MgHfNiPd (space group Cmm2)
functional: PBEsol
N(E) within ~0.4 eV of EF: 0.595 states/eV per atom
maximum phonon frequency at Γ (simulation cell): 283.5 1/cm
enthalpy of mixing ΔH_mix from the P4/mmm end members MgHfPd₂ and MgHfNi₂: 10.71 meV per atom

CsBeAs (space group C2/m, No. 12)
functional: PBEsol
volume: 28 Å3/atom

AuAlTe₂ (space group R-3m, No. 166)
functional: AFQMC
atomization energy per atom: 3.257 eV atom⁻¹

PdCoO₂ delafossite
functional: PBEsol
volume: 10 Å3/atom

BaMgSbH (space group P3m1, No. 156)
functional: r2SCAN+D3(BJ)
average high-frequency dielectric constant: 7.780
n∞ (orientational average): 2.789
Δn (ne − no): -0.164

Rb₂ThPbSeS₃ (space group Pm, No. 6)
functional: PBEsol
volume: 30 Å3/atom

ordered Ge₀.₁₂₅Si₀.₈₇₅ (space group Pmm2, No. 25), under uniaxial strain of +3% in the [001] direction, other dimensions fixed
functional: r²SCAN
mean nearest-neighbour distance: 2.382 Å
minimum distance from Si to its nearest neighbors: 2.374 Å
maximum first-shell bond length around silicon: 2.423 Å

Mg2Hg4Se5S (space group Cm), +1.5% biaxial strain in the (100) plane
functional: ωB97X
calculated VBM–CBM gap: 5.2 eV

Rh3PtAl4 (space group Pmmm)
functional: r²SCAN
lattice parameter a: 3.194 Å
b lattice parameter: 4.116 Å
unit cell dimension c: 8.228 Å
mass density: 9.390 g cm⁻³
mean nearest-neighbour distance: 2.586 Å
minimum distance from Al to its nearest neighbors: 2.569 Å

AlGa₂NAs₂ (space group Imm2, No. 44)
functional: r²SCAN
volume: 18 Å3/atom

SnSiGe₃O₉ (space group C2, No. 5)
functional: HSE06
enthalpy of formation: -1.8 eV atom⁻¹

C₂Cl₄S₂ (space group P2₁/c, No. 14)
functional: evGW0@PBEsol
calculated smallest valence-to-conduction band gap at the same k-point: 5.605 eV

GeSi₂ (space group I4₁/amd, No. 141)
functional: PBEsol
volume: 21 Å3/atom

SrCa₂Se₃ (space group P-3m1, No. 164)
functional: MACE-MPA-0+D3(BJ) (machine-learned potential)
C44: 41.25 GPa
ν_VRH: 0.236
vL (polycrystal): 4.839 km/s
polycrystalline transverse sound velocity: 2.844 km/s
Debye temperature derived from elastic moduli: 312.7 K

AsSeCl (space group P3m1, No. 156)
functional: rVV10
remark: without LO-TO splitting
ω_max(Γ): 259 1/cm

BaPb2SrO4 (space group P4/mmm)
functional: LDA
remark: doubtful: the cell and its end members may not have kept one structure
enthalpy of mixing ΔH_mix from the Pm-3m end members Ba₃SrO₄ and Pb₃SrO₄: -17.02 meV per atom

LiAgCl₂ (space group P-4m2, No. 115)
functional: AM05
min. optical phonon freq. at Γ (imag. as negative): 55.94 1/cm
average high-frequency dielectric constant: 3.086
n∞ (orientational average): 1.756
Δn (ne − no): -0.011

SrPdH₆ (space group R-3m, No. 166)
functional: r²SCAN
calculated VBM–CBM gap: 2.2 eV

V₃Au₂ (space group I4/mmm, No. 139)
functional: HSE06
min. optical phonon freq. at Γ (imag. as negative): 64.87 1/cm

Sc₄As₃Te (space group Cmmm, No. 65)
functional: MS-B86bl
volume: 22 Å3/atom

strontium orthogermanate (Sr₂GeO₄) (space group I4/mmm, No. 139)
functional: r²SCAN
remark: without LO-TO splitting
ω_max(Γ): 613 1/cm

ordered Zn₀.₅Hg₀.₅Se (space group Cm, No. 8)
functional: SCAN
remark: doubtful: the gap is so narrow that the bands may be inverted
reciprocal of the direction-averaged inverse hole effective mass: 0.081 m₀

MnNi₇ (space group Fm-3m, No. 225), -2.25% (001) biaxial strain, out-of-plane dimension fixed
functional: HSE06
remark: doubtful: the cells may be in different spin or electronic states, so their differences needn't come from the stated change
N(E) within ~0.2 eV of EF: 0.392 states/eV per atom
degree of spin polarisation around EF: -43.05 %
highest spin magnetic moment among all atomic sites: 3.898 μ_B
total energy per atom referenced to zero strain: 10.46 meV per atom
average in-plane stress (tensile positive): -9.013 GPa

Be3MgSeTe3 (space group R3m)
functional: PBEsol
reciprocal of the direction-averaged inverse hole effective mass: 0.420 m₀
Voigt–Reuss–Hill shear modulus: 26.89 GPa
VRH Young's modulus: 69.23 GPa
C11: 95.28 GPa
C12: 31.30 GPa

NaRuF₆ (space group R-3, No. 148)
functional: PBEsol
remark: doubtful: it relaxed to a cell whose proportions differ from the given one's by over 8%
magnetic moment: 0.4 μB per atom

NaAuSnSe₂ (space group P2/c, No. 13)
functional: PBEsol
remark: doubtful: the gap is so narrow that the bands may be inverted
average electron effective mass: 0.28 m₀

rubidium hexafluoroiridate(V) (RbIrF₆) (space group R-3m, No. 166)
functional: SCAN+rVV10
highest spin magnetic moment among all atomic sites: 0.061 μ_B

Ru₃Si (space group P4/mmm, No. 123)
functional: MACE-MPA-0 (machine-learned potential)
enthalpy of formation: -0.2 eV atom⁻¹

Pb₃HgSTe₃ (space group R3m, No. 160)
functional: PBEsol
remark: doubtful: the gap is so narrow that the bands may be crossed or inverted
calculated VBM–CBM gap: 0.1 eV

MgCu2O3 (space group Pmmn)
functional: PBEsol
N(E) within ~0.4 eV of EF: 0.353 states/eV per atom

B2 VRu, (110) biaxial strain, ε = -1.5%
functional: r2SCAN+rVV10
volume: 13 Å3/atom
experiment: unstrained VRu (Pm-3m): volume = 13.50 Å³/atom (diffraction)

Ca₂MgH₆ (space group P-3m1, No. 164)
functional: SCAN
average electron effective mass: 0.49 m₀